{"formula": "hafnium disulfide", "sg": "R-3m, No. 166", "case": "on the lattice of MoS2", "xc": "HSE", "computed band-gap energy [eV]": 0.00, "experimental value": "unstrained HfS2 (P-3m1): band gap 1.96 eV (indirect)"}
{"formula": "GaSbO4", "sg": "C2/m", "case": "+2.25% shear strain between [010] and [001]", "xc": "r²SCAN", "conduction-band effective mass [mₑ]": 0.25}
{"formula": "rutile germanium dioxide", "sg": "P4_2/mnm, No. 136", "case": "+1% uniaxial strain along [100]", "xc": "GGA-PBEsol", "static k value": 14.1, "experimental value": "unstrained GeO2 (P42/mnm): static permittivity 14.5 (single crystal, in the basal plane, infrared reflectance)"}
{"formula": "lithium aluminum selenide", "sg": "I-42d, No. 122", "case": "-2.4% uniaxial strain along [100]", "xc": "DFT-LDA", "directionally averaged hole effective mass (harmonic mean) [mₑ]": 0.547, "energy relative to the unstrained structure [meV per atom]": 1.321, "uniaxial stress σ (positive in tension) [GPa]": -0.756}
{"formula": "Zr2NiGa", "sg": "P4/mmm", "xc": "MACE-MPA-0 (machine-learned potential)", "elastic stiffness c44 [GPa]": 35.84, "Poisson's ratio (Hill)": 0.378, "polycrystalline longitudinal elastic wave velocity vl [km/s]": 4.492, "transverse elastic wave velocity in the polycrystal [km/s]": 1.988, "Debye temperature ΘD from the average sound velocity [K]": 256.2}
{"formula": "GeNTi2", "sg": "R-3m, No. 166", "xc": "GGA-PBEsol", "Debye temperature ΘD from the average sound velocity [K]": 431.4}
{"formula": "Ba2Hf2O8Zr", "sg": "C2/m, No. 12", "xc": "HSE", "computed band-gap energy [eV]": 5.66}
{"formula": "Cl4H2Si2", "sg": "P2_1/c, No. 14", "case": "+1% uniaxial strain along [001]", "xc": "DFT-LDA", "remark": "doubtful", "directionally averaged hole effective mass (harmonic mean) [mₑ]": 6.577}
{"formula": "manganese selenate", "sg": "Cmcm, No. 63", "xc": "HSE", "maximum local spin moment [μB]": 4.596, "experimental value": "ordered moment 4.76 μB (α, NiSO4 type, for Mn, 5 K, neutron diffraction)"}
{"formula": "Ca2Cu3Ge2P2Pd", "sg": "C2, No. 5", "xc": "PET-OMat-S (machine-learned potential)", "bulk elastic modulus [GPa]": 88}
{"formula": "In2SSnTe2", "sg": "P3m1, No. 156", "case": "on the lattice of In2GeSTe2", "xc": "r²SCAN+SOC", "average DOS within approximately ±0.2 eV of the Fermi level [states/eV per atom]": 0.425}
{"formula": "AuFe", "sg": "Pm-3m, No. 221", "xc": "GGA-PBEsol", "remark": "not the ground state", "average DOS within approximately ±0.2 eV of the Fermi level [states/eV per atom]": 1.592, "spin polarization near the Fermi level [%]": -81.76, "maximum local spin moment [μB]": 2.831, "ΔE relative to P4/mmm [meV per atom]": 96.18, "experimental value": "AuFe (P4/mmm): ordered moment 2.5 μB (film, for Fe)"}